Computed values

| Crystal | Symmetry | System | Theory | Remark | Result | observed |
|---|---|---|---|---|---|---|
| Mn1 Te1 | No. 119 | - | MGGAC | - | maximum local spin moment 4.459 μ_B | Mn1 Te1 (NiAs type, P63/mmc): ordered moment = 5 μB (for Mn) |
| Co4Al4SiGe | C2/m | - | LDA | doubtful: it includes the strain energy of another functional's geometry | enthalpy of formation -0.58 eV/atom | - |
| F3 Sn1 Tl1 | No. 148 | - | rVV10 | - | mass per unit volume 6.236 g/cm^3; mean NN distance 2.284 Å; a-axis lattice constant 6.789 Å; c lattice constant 15.21 Å; average F-site bond length (first coordination sphere) 2.172 Å | - |
| Mo2 Nb3 Rh1 | No. 123 | - | PBEsol | - | lowest zone-center optical phonon frequency (negative if imaginary) 78.06 cm^-1; phonon-limited basal-plane resistivity at room temperature 21.16 micro-ohm cm; e-ph resistivity at room temperature (I ∥ c) 29.49 micro-ohm cm; total EPC strength λ 0.478; mean free path of electrons at room temperature 7.917 nm | - |
| CdZn3Se4 | Pmm2 | - | HSE06 | - | calculated minimum direct energy gap 2.105 eV | CdZn3Se4 (alloy, F-43m): band gap = 2.46 eV (film, 15 K, photoluminescence) |
| Ga1 Mg1 Ru1 | No. 47 | +2.4% equibiaxial strain in (100), other strain components zero | PBEsol | - | average DOS within approximately ±0.2 eV of the Fermi level 0.675 states/eV per atom; ⟨v_F⟩ 4.137 10⁵ m/s; elastic strain energy 13.55 meV/atom; mean in-plane normal stress in the tension-positive convention 4.606 GPa | - |
| ordered GaP0.25Sb0.75 | No. 160 | - | LDA | - | enthalpy of formation -0.16 eV/atom | - |
| Cs3 F1 O4 | No. 139 | - | r2SCAN | without LO-TO splitting | highest-frequency Γ mode without LO–TO splitting 1213 cm^-1 | - |
| HgZn4S4Se | Imm2 | - | r2SCAN | - | volume 21.4 Å³ per atom | - |
| Cs2 F6 In1 Li1 | No. 164 | +2.25% shear deformation between [11-20] and [0001] | HSE06 | - | lowest zone-center optical phonon frequency (negative if imaginary) 38.57 cm^-1 | - |
| N1 V6 | No. 162 | - | r2SCAN | - | enthalpy of formation -0.32 eV/atom | - |
| CaZnO2 | P-4m2 | - | PET-OMAD-S (machine-learned potential) | doubtful: the cell is unstable against strain in DFT | elastic constant C11 170.6 GPa; elastic constant C12 178.9 GPa; elastic constant C13 71.59 GPa; elastic constant C33 56.98 GPa; elastic constant C44 21.22 GPa | - |
| 2H-MoTe2 | No. 194 | +2% strain applied along the [0001] axis | r2SCAN+rVV10 | - | a-axis lattice constant 3.538 Å; c lattice constant 14.46 Å; mass per unit volume 7.442 g/cm^3; mean NN distance 2.722 Å; minimum distance from Te to its nearest neighbors 2.722 Å; longest Te bond length in the first coordination shell 2.722 Å | unstrained MoTe2 (2H, P63/mmc): a = 3.53, c = 13.96 Å; unstrained MoTe2 (hexagonal, P63/mmc): density = 7.7 g/cm³ (298 K) |
| Mo1 Ni1 | No. 51 | - | vdW-DF3-opt1 | - | volume 12.7 Å³ per atom | - |
| Ag1 Ca1 Cu2 Zn2 | No. 164 | - | HSE06 | - | lowest zone-center optical phonon frequency (negative if imaginary) 78.37 cm^-1 | - |
| Ge1 Ir1 Pt1 | No. 189 | - | SevenNet-l3i5 (machine-learned potential) | - | bulk modulus B 214 GPa | - |